DFT results

DFT-PBE predicts that a Cd-on-K substitution (CdK) in cubic K2 Nb1 O6 Ta1 in No. 225 (1 in every 6 substituted) (remark: doubtful) has a theoretical largest Eg near the Fermi energy of 1.782 eV. In experiments on undoped KTa0.5Nb0.5O3 (alloy), the band gap is 3.6 eV. DFT-PBEsol gives a Pb-on-Al substitution (PbAl) in tetragonal Al1 O4 P1 in No. 82 (-1% (001) epitaxial strain, dopant fraction 1/8) a theoretical largest Eg near the Fermi energy of 4.005 eV and a theoretical energy separation between the highest filled and lowest empty states of 0.325 eV. In the lab, undoped Al1 O4 P1 (phase not stated) shows an optical gap of 8.1 eV. DFT-PBEsol gives a Ge-on-Tl substitution (GeTl) in rhombohedral As1 Se3 Tl3 in No. 160 (1 in every 12 substituted) a theoretical largest Eg near the Fermi energy of 0.576 eV and a theoretical energy separation between the highest filled and lowest empty states of 0.000 eV. Measurements on undoped As1 Se3 Tl3 (R3m) find a band gap of 1.3 eV. DFT-r2SCAN predicts that monoclinic Cd4 Se3 Te5 Zn4 in No. 6 has a theoretical largest Eg near the Fermi energy of 1.045 eV and a theoretical energy separation between the highest filled and lowest empty states of 1.045 eV. DFT-PBE predicts that an O-on-N substitution (ON) (site 3 of 4) in rhombohedral Al2 N7 Sc5 in No. 166 (dopant: O, 14.3%) has a theoretical largest Eg near the Fermi energy of 0.627 eV and a theoretical energy separation between the highest filled and lowest empty states of 0.000 eV. HSE06@PBE gives trigonal ordered Mg0.25Zn0.75O in No. 156 a theoretical largest Eg near the Fermi energy of 3.015 eV and a theoretical energy separation between the highest filled and lowest empty states of 3.015 eV. In the lab, Mg0.25Zn0.75O (alloy, wurtzite, P63mc) shows a band gap of 3.8 eV (film, 300 K, optical absorption). DFT-PBE predicts that a neutral Ti vacancy (VTi) in triclinic Li5 P3 Ti1 in No. 2 (periodic cell with 36 atoms) has a theoretical largest Eg near the Fermi energy of 0.916 eV and a theoretical energy separation between the highest filled and lowest empty states of 0.000 eV. DFT-HSE06 predicts that a sheet of Sb4Se3Te3 has a theoretical largest Eg near the Fermi energy of 0.949 eV and a theoretical energy separation between the highest filled and lowest empty states of 0.949 eV. HSE06@PBE predicts that monoclinic ordered W0.5Mo0.5O3 in No. 6 has a theoretical largest Eg near the Fermi energy of 2.958 eV and a theoretical energy separation between the highest filled and lowest empty states of 2.958 eV. DFT-PBE gives N substituting for O in ceria (CeO2) in Fm-3m (12.5% N) a theoretical largest Eg near the Fermi energy of 1.145 eV and a theoretical energy separation between the highest filled and lowest empty states of 0.000 eV. As measured, undoped CeO2 (cubic, Fm-3m) has a band gap of 3.2 eV. AM05 gives neutral Cu at an interstitial site (Cu_i) in rhombohedral Li1 S2 Y1 in No. 166 (periodic cell with 28 atoms) a theoretical largest Eg near the Fermi energy of 1.583 eV and a theoretical energy separation between the highest filled and lowest empty states of 0.000 eV. rev-vdW-DF2 gives neutral Li at an interstitial site (Li_i) in monoclinic O3 Pb2 Sn1 in No. 11 (periodic cell with 24 atoms) a theoretical largest Eg near the Fermi energy of 0.389 eV and a theoretical energy separation between the highest filled and lowest empty states of 0.000 eV. DFT (LDA) gives GeBiSbTe4 in R3m a theoretical largest Eg near the Fermi energy of 0.266 eV and a theoretical energy separation between the highest filled and lowest empty states of 0.266 eV. In the lab, GeBiSbTe4 (trigonal, R-3m) shows a band gap of 0.2 eV. PBEsol+D3(BJ) predicts that tetragonal ordered NaBr0.75Cl0.25 in No. 123 (at a (001) biaxial strain of +1%) has a theoretical largest Eg near the Fermi energy of 4.219 eV and a theoretical energy separation between the highest filled and lowest empty states of 4.219 eV. DFT-HSE06 gives neutral Li on the Mn site (LiMn) in tetragonal Li1 Mn1 Nb1 O4 in No. 95 (periodic cell with 28 atoms) a theoretical largest Eg near the Fermi energy of 1.620 eV, a theoretical energy separation between the highest filled and lowest empty states of 1.360 eV, a total spin moment per cell of 14 μB and a highest spin magnetic moment among all atomic sites of 4.543 μB. DFT-HSE06 predicts that trigonal Ag1 Cl6 Cr1 Cs2 in No. 164 has a theoretical largest Eg near the Fermi energy of 3.193 eV, a theoretical energy separation between the highest filled and lowest empty states of 3.193 eV and a highest spin magnetic moment among all atomic sites of 2.978 μB. DFT-PBEsol gives a neutral S self-interstitial (S_i) in trigonal Hf1 K2 S6 Sb2 in No. 147 (periodic cell with 33 atoms) a theoretical largest Eg near the Fermi energy of 1.452 eV and a theoretical energy separation between the highest filled and lowest empty states of 1.452 eV. DFT-PBEsol predicts that a neutral Ga self-interstitial (Ga_i) in monoclinic Al4 As6 Ga1 In1 in No. 3 (periodic cell with 24 atoms) has a theoretical largest Eg near the Fermi energy of 0.376 eV and a theoretical energy separation between the highest filled and lowest empty states of 0.000 eV. HSE03 gives a S-on-N substitution (SN) (site 3 of 3) in orthorhombic Ba1 N8 Si6 in No. 44 (1 in every 16 substituted) (remark: doubtful: the moment doesn't fit the electron count, so bands are partly filled on this k-mesh) a theoretical largest Eg near the Fermi energy of 3.435 eV, a theoretical energy separation between the highest filled and lowest empty states of 0.000 eV, a total spin moment per cell of 0.749 μB and a highest spin magnetic moment among all atomic sites of 0.020 μB. DFT (LDA) predicts that trigonal ordered GaSe0.5S0.5 in No. 164 has a theoretical largest Eg near the Fermi energy of 0.900 eV and a theoretical energy separation between the highest filled and lowest empty states of 0.900 eV. GFN1-xTB (tight binding) predicts that As substituting for Se (site 5 of 7) in W2Mo2SSe7 in Pm (1 in 14) has a theoretical largest Eg near the Fermi energy of 0.743 eV and a theoretical energy separation between the highest filled and lowest empty states of 0.000 eV. DFT-HSE06 gives P substituting for As in wurtzite AlAs in P63mc (1 in 24) a theoretical largest Eg near the Fermi energy of 2.454 eV and a theoretical energy separation between the highest filled and lowest empty states of 2.454 eV. When undoped AlAs (phase not stated) is measured, the band gap is 2.22 eV (77 K, indirect, excitonic gap, photoluminescence). DFT-r2SCAN gives wurtzite ZnO in P63mc a theoretical largest Eg near the Fermi energy of 1.245 eV and a theoretical energy separation between the highest filled and lowest empty states of 1.245 eV. Experiment gives it a band gap of 3.2 eV (300 K). DFT (LDA) predicts that a neutral Zn vacancy in ZnSiN2 in P3m1 (under -0.75% of biaxial strain in the (0001) plane (on the ordered crystal's own axes), 36-atom cell) has a theoretical largest Eg near the Fermi energy of 1.272 eV and a theoretical energy separation between the highest filled and lowest empty states of 0.000 eV. HSE06@PBE predicts that cubic ordered ZnTe0.75S0.25 in No. 215 has a theoretical largest Eg near the Fermi energy of 1.932 eV and a theoretical energy separation between the highest filled and lowest empty states of 1.932 eV. DFT-PBE predicts that a neutral Se vacancy (VSe) in tetragonal ordered ZnSe0.5S0.5 in No. 115 ((001)-oriented, in-plane biaxial strain of +2%, supercell size 32 atoms) has a theoretical largest Eg near the Fermi energy of 2.050 eV and a theoretical energy separation between the highest filled and lowest empty states of 2.050 eV. PBEsol+D3 predicts that trigonal Al1 B1 N2 in No. 156 (at a (0001) biaxial strain of -1.6%) has a theoretical largest Eg near the Fermi energy of 3.756 eV and a theoretical energy separation between the highest filled and lowest empty states of 3.756 eV. DFT-PBEsol predicts that tetragonal Ge1 O4 Zn2 in No. 122 has a theoretical largest Eg near the Fermi energy of 1.905 eV and a theoretical energy separation between the highest filled and lowest empty states of 1.905 eV. Experiment gives Ge1 O4 Zn2 (R-3) a band gap of 4.9 eV (300 K). DFT-HSE06 gives a neutral Ti-on-Ba antisite (site 2 of 2) in Ba2SrTi3O9 in Pm (30-atom cell) (remark: doubtful: the moment doesn't fit the electron count, so bands are partly filled on this k-mesh) a theoretical largest Eg near the Fermi energy of 1.674 eV, a theoretical energy separation between the highest filled and lowest empty states of 0.000 eV, a total spin moment per cell of 1.5 μB and a highest spin magnetic moment among all atomic sites of 0.792 μB. LAK gives neutral H at an interstitial site (H_i) in rhombohedral ordered Si0.5Ge0.5 in No. 166 (periodic cell with 52 atoms) a theoretical largest Eg near the Fermi energy of 0.882 eV and a theoretical energy separation between the highest filled and lowest empty states of 0.000 eV. Experimentally, Si0.5Ge0.5 (alloy, amorphous) has an optical gap of 1.45 eV (film, hydrogenated a-Si,Ge:H, about 50 at.% Ge, glow discharge, Tauc plot). r2SCAN0 gives rhombohedral Pb1 S1 Se1 Sn1 in No. 160 (remark: doubtful: the step to a band edge, which was taken from another method's bands, may not hold here) a theoretical largest Eg near the Fermi energy of 0.557 eV and a theoretical energy separation between the highest filled and lowest empty states of 0.557 eV. PBE0 predicts that rhombohedral Bi2 Fe1 La1 O6 in No. 146 has a theoretical largest Eg near the Fermi energy of 3.783 eV, a theoretical energy separation between the highest filled and lowest empty states of 3.783 eV and a highest spin magnetic moment among all atomic sites of 4.191 μB.